We ran DFT-HSE06 on TaCu3Zn2 (space group P4/mmm) and found that its density of states within about 0.2 eV of the Fermi energy is 0.317 states/eV per atom.
When CaCuZnAl (space group R3m) is calculated with vdW-DF3-opt2, the density of states within about 0.2 eV of the Fermi energy is 0.424 states/eV per atom and the average Fermi velocity is 6.618 10⁵ m/s.
We ran DFT-r2SCAN on NaGeSb (space group R3m) and found that its V/N is 27.7 Å^3/atom.
We ran HSE03 on B2 cobalt monoaluminide ((111) plane strained biaxially by +3%) and found that its frequency of the lowest Γ-point optical mode (negative values denote imaginary frequencies) is 289.8 cm-1.
When Sn3Si2Ge (space group Imm2) ((001) plane strained biaxially by -1.5%) is calculated with PET-OMat-S+D3(BJ) (machine-learned potential), the frequency of the lowest Γ-point optical mode (negative values denote imaginary frequencies) is 55.93 cm-1.
We ran r2SCAN+D4 on SrCu2O2 (space group I41/amd) (-0.8% uniaxial strain along [110]) (remark: doubtful: the differences between the cells may be largely numerical noise or rounding) and found that its ⟨ε_∞⟩ is 5.609.
When CaPtSiN (space group P4/nmm) is calculated with PET-OMAD-S (machine-learned potential) (remark: without LO-TO splitting), the top zone-centre optical mode is 1006 cm-1.
We ran DFT (LDA) on Sc2RhPd (space group Fm-3m) and found that its density of states within about 0.2 eV of the Fermi energy is 0.554 states/eV per atom and its average Fermi velocity is 5.937 10⁵ m/s.
We ran DFT-PBEsol on Pb3CdS4 (space group C2/m) and found that its computed band gap is 0.69 eV.
When molybdenum monophosphide (MoP) (space group P-6m2) is calculated with PET-OMat-S (machine-learned potential), the V/N is 14.5 Å^3/atom. Measurements on it find a volume of 14.35 Å³/atom (diffraction).
When monostrontium ruthenate (SrRuO3) (space group I4/mcm) ((110) plane strained biaxially by +1%) is calculated with DFT-PBEsol, the V/N is 12.0 Å^3/atom. In experiments on unstrained SrRuO3 (Pnma), the volume is 12.08 Å³/atom (diffraction).
We ran r2SCAN+D3(BJ)-ATM on lanthanum orthovanadate (LaVO4) (space group I41/a) (at a pressure of 1.5 GPa) and found that its frequency of the lowest Γ-point optical mode (negative values denote imaginary frequencies) is 106.3 cm-1, its ⟨ε_∞⟩ is 4.529, its isotropically averaged refractive index n(λ → ∞) is 2.128 and its double refraction (n_e − n_o) is -0.061.
We ran HSE06+D3(BJ) on TaPt2S3Se3 (space group P3m1) and found that its frequency of the lowest Γ-point optical mode (negative values denote imaginary frequencies) is 31.78 cm-1.
When Ag2Ga2SSe3 (space group R3m) is calculated with BEEF-vdW, the density of states within about 0.2 eV of the Fermi energy is 0.765 states/eV per atom.
We ran HLE17 on MgCdPbZnSe4 (space group I-4) and found that its m_e* is 0.48 m₀.
When Hf4RhIn (space group P4/mmm) is calculated with DFT-r2SCAN, the formation energy per atom is -0.44 eV/atom.